Computed values

With r2SCAN, we obtain for HfTa2WC4 (space group R3m, no. 160) an average volume per atom of 11.2 A^3/atom. With PET-MAD-S 1.6 (machine-learned potential), we obtain for C15 LaPt2 (space group Fd-3m) an average volume per atom of 20.0 A^3/atom. Experimentally, it has a volume of 19.43 Å³/atom (diffraction).